Simulation summary

When a sheet of VPBr (P63mc) (1 layer) is calculated with PBE+D3(BJ), the avg. NN distance r$_{NN}$ is 2.430 Å, the geometric thickness (center to center of the outermost atoms) is 3.155 Å and the a-axis length is 3.284 Å.

We ran PBE+D3 on a sheet of Sn2SSe3 (Pm) (1 layer) and found that its cleavage energy E$_{cl}$ is 0.34 J m-2.

Experiment gives bulk Ga2O3 (α, corundum, R-3c) a band gap of 5.1 eV. We ran DFT (PBEsol) on the (0001) surface plane of α-gallium oxide (No. 167) (6.7 Å slab) and found that its computed electronic band gap is 3.11 eV.

When orthorhombic MgZnSnO$_{4}$ (No. 26) is calculated with PBE+D3(BJ), the E$_{f}$ is -1.94 eV/atom.

In experiments on ZnS (phase not stated), the electron affinity is 3.9 eV (300 K). When the (10$\bar{1}$0) surface plane of 4H-zinc sulfide (6.7 Å slab) is calculated with HSEsol, the electron affinity χ is 3.45 eV.

When the (11$\bar{2}$0) surface plane of rhombohedral ordered In$_{0.5}$Ga$_{0.5}$As (No. 160) (6.3 Å slab) is calculated with PET-OMAD-S (machine-learned potential), the surface formation energy is 0.56 J m-2.

When the (11-20) surface of CdHgS2 (R3m) (10.5 Å film) is calculated with DFT (PBEsol), the computed electronic band gap is 0.94 eV.

Experimentally, bulk HfO2 (monoclinic, P21/c) has a smallest direct gap of 5.61 eV (powder, 300 K, diffuse reflectance). When the (0 0 1) surface plane of OI-hafnium oxide (15.1 Å slab) is calculated with HSE06 hybrid DFT, the computed smallest valence-to-conduction band gap at the same k-point is 4.962 eV.

When neutral interstitial indium in delafossite copper indium oxide (cell size N$_{atoms}$ = 28) is calculated with mBJ, the computed widest DOS gap near the Fermi level E$_{F}$ is 0.888 eV and the computed HOMO-LUMO gap is 0.000 eV.

We ran DFT (PBE) on the (10$\bar{1}$0) surface plane of hexagonal TiCoSi (No. 189) (5.2 Å slab) and found that its work function is 3.73 eV.

We ran rev-vdW-DF2 on antimony substituting for platinum (site 4 of 4) in trigonal ordered PtS$_{0.75}$Se$_{1.25}$ (No. 156) (1 out of 12) and found that its N(E) within ~0.4 eV of E$_{F}$ is 0.228 states/eV per atom.

We ran DFT (PBEsol) on a sheet of BiSbSe3 (remark: doubtful) and found that its IP is 5.68 eV.